Simulation summary

r2SCAN run on Ni2In5Sn [P-4m2] finished: bulk modulus = 73 GPa
r2SCAN run on Sr₃Mn₂Sb₂Te₂ [P3̄m1] finished: magnetic moment = 0.00 μB per atom
r2SCAN+rVV10 run on RbVO₃ [Pbcm] finished: volume = 16.6 Å³ per atom; vs observed: volume 17.18 Å³/atom (diffraction)
r2SCAN run on NiAlO2 [R-3m] finished: density = 5.03 g/cm³, energy above competing phases = 124 meV/atom, cohesive energy = 5.72 eV/atom, states at Fermi level = 0.21 per eV per atom
r2SCAN run on EuScO₃ [R3̄] finished: density = 6.04 g/cm³, energy above competing phases = 78 meV/atom, cohesive energy = 6.37 eV/atom
r2SCAN+rVV10 run on Hg2O [P-1] finished: energy above competing phases = 18 meV/atom
r2SCAN run on Hf₂FeSi₂ [Immm] finished: formation energy = -0.74 eV per atom
r2SCAN+U fit to orders, mean field run on TiV₂O₄ [Fd3̄m], transition: Néel finished: mean-field Néel temperature by the fit to orders = 398 K